HSE gives Ga2O2NCl5 (P-1) a calculated smallest valence-to-conduction band separation at the same k-point of 2.93 eV.
r2SCAN+rVV10 predicts that ZrRuIrIn (F-43m) has a volume of 16.7 Å3/atom.
r2SCAN+U gives iron antimonate (I4₁md) a total magnetic moment per atom of 0.00 μB per atom.
HSE predicts that LiAlW₂N₄ (Pnnm) (carriers: holes) has a hole mass m_h along the lowest-mass direction with the HSE06 hybrid functional of 0.30 m_e, a HSE06 hole effective mass along the heaviest direction of 0.97 m_e, an assured hole density-of-states effective mass (HSE06) of 0.44 m_e, a p-type Fermi surface complexity factor calculated with the HSE06 hybrid functional of 1.2, an assured hole Fermi surface complexity factor (HSE06) of 1.2 and a minimum vertical separation between the two highest valence bands near the VBM (HSE06) of 0.91 eV.
r2SCAN+rVV10 gives Zn₃InPS₃ (R3m) a total magnetic moment per atom of 0.00 μB per atom.
r2SCAN+rVV10 gives the TiGeCl₆(01-12) surface (R3) a surface energy of 0.20 J/m^2.
r²SCAN gives Li₃Ho₄F₁₅ (Pmma) a volume of 13.0 Å3/atom.
DD-r2SCANH with spin-orbit coupling predicts that ZnBe₄Se₅ (R3m) has a calculated band gap of 3.24 eV.
HSE predicts that ScAlO3 (C2/m) has an electron Fermi-surface complexity factor calculated with the HSE06 hybrid functional of 1.6, a minimum eigenvalue of the electron effective mass tensor at the HSE06 level of 0.81 m_e, a HSE06 electron effective mass along the heaviest direction of 8.71 m_e, a min[E_CB2(k) − E_CB1(k)] for k near the CBM (HSE06) of 0.27 eV, an assured N_v*K* for electrons (HSE06) of 1.6 and an assured electron DOS mass m_de calculated with the HSE06 hybrid functional of 1.82 m_e.
r2SCAN+D4 predicts that BC₂₀BrF₁₄ (P-1) has a bulk modulus B of 11 GPa.
r²SCAN gives the Cd₂ZnGaSi₂As₅S(1 0 0) surface (P1) a surface energy of 0.70 J/m^2.
r²SCAN gives Sc3B4O (Imm2) a shear modulus of 110 GPa and a Young's modulus E of 268 GPa.
Boltzmann equation in r2SCAN gives yttrium oxytungstate (P2/c) a coherence fraction κ_C/(κ_P + κ_C) at 300 K from r2SCAN BTE calculations of 11.27 %, a κ_L,max/κ_L,min at 300 K (r2SCAN, BTE) of 1.39, a lattice contribution to the thermal conductivity along the least conducting axis at 300 K, calculated by solving the BTE with the r²SCAN functional of 4.10 W/mK, a mean phonon Γ/ω at 300 K (r2SCAN BTE) of 1.93 % and a directionally averaged lattice thermal conductivity κ_L at 300 K from the r2SCAN phonon BTE of 4.73 W/mK.
r²SCAN predicts that Li₃CuS₈ (C2/m) has a 633 nm reflectivity contrast between light polarizations of 48 points, a mean imaginary relative permittivity ε″ due to interband transitions in the 800–2500 nm range of 9.9, a mean absorption cross section per unit volume of a small sphere in water at wavelengths from 700 to 1350 nm of 14.9 μm² per μm³ and a mean absorption cross section per unit volume of a small sphere in water at wavelengths from 400 to 700 nm of 24.3 μm² per μm³.
r²SCAN gives Sc₂MoGeC (Cmcm) a volumetric mass density of 5.70 g/cm³, an E_coh of 5.66 eV atom⁻¹ and a DOS at E_F of 0.608 per eV per atom.
r2SCAN+rVV10 predicts that Cs₈In₂₇Sb₁₉ (R3) has a volumetric mass density of 5.73 g/cm³, a ΔE vs. competing phases of -28 meV per atom and an E_coh of 2.78 eV atom⁻¹.
r²SCAN predicts that Cs3CdGaO4 (P212121) (temperature: 300) has a lattice contribution to the c-axis thermal conductivity at 300 K from Boltzmann transport theory at the r2SCAN level of 0.49 W/mK.
r2SCAN+rVV10 with independent particles and HSE06's gap predicts that Ga₂As₂HBr (R3m) has a spread of the absorption onset energy E_onset between polarisations of 1.39 eV, an ion-clamped dielectric constant within the independent-particle approximation (IPA) of 7.06, a maximum theoretical power conversion efficiency (PCE) of a solar absorber layer 500 nm thick of 23.5 % and an α(589 nm) of 1.77 per μm.
GGA-PBEsol predicts that the indium bismuthide(2 0 1) surface (P4/mmm) has an E_vac − E_F of 3.99 eV.
r²SCAN predicts that the VWTc₂(1 1 0) surface (Fm-3m) has an E_vac − E_F of 4.80 eV.
HSE predicts that K₂PdC₂ (P-3m1) has a calculated smallest valence-to-conduction band separation at the same k-point of 2.29 eV. In experiments on it, the smallest direct gap is 2.55 eV (powder, diffuse reflectance).
r²SCAN gives the (110) surface of Ni3Si (Pm-3m) (no spin) an E_vac − E_F of 4.78 eV.
r²SCAN predicts that BeAlB6 (Cmce) has a total magnetic moment per atom of 0.00 μB per atom.
derived from AMSET without the carriers' screening of phonons (r2SCAN's bands fitted to HSE06's, with spin-orbit coupling), and from the phonons' Boltzmann equation (r2SCAN) predicts that AgScTe₂ (R3m) (temperature: 900, bands: hse06, carriers: electrons, doping: 19) has a maximum n-type thermoelectric figure of merit at 900 K (κ_L scaled from 300 K) of 2.15.
r2SCAN+U predicts that InCr(BO₃)₂ (R-3) has a formation energy per atom of -2.46 eV atom⁻¹.
r2SCANh gives CaTaNbO₆ (P3) (remark: without LO-TO splitting) a highest optical phonon frequency at Γ of 786 cm⁻¹.
r2SCAN+rVV10 predicts that RbKPt (Pnma) has a volumetric mass density of 5.41 g/cm³, a ΔE vs. competing phases of 147 meV per atom and an E_coh of 2.62 eV atom⁻¹.
linear response in r2SCAN predicts that ScMo₂B₄P (P-6m2) (spin-orbit: if heavy) has a total EPC strength of 0.69.
r²SCAN gives LuHf₇Os₈ (Pm-3m) a volume of 17.2 Å3/atom.
r²SCAN predicts that Sc₂Mo₃GeB₂ (I-42m) has a formation energy per atom of -0.52 eV atom⁻¹.
Boltzmann equation in r2SCAN+U predicts that Mg₁₅Ni₁₄O₃₂ (R32) (temperature: 900) (remark: without scattering by spins) has a r2SCAN+U BTE lattice thermal conductivity κ_lat at 900 K, averaged over x, y and z of 3.60 W/mK, a lattice thermal conductivity along the least conductive direction at 900 K (BTE, r2SCAN+U) of 3.55 W/mK and a lattice thermal conductivity anisotropy κ_max/κ_min at 900 K (r2SCAN+U, BTE) of 1.04.
r²SCAN predicts that the TlSc₃Te₅(1 0 -1) surface (C2/m) has a surface energy of 0.36 J/m^2.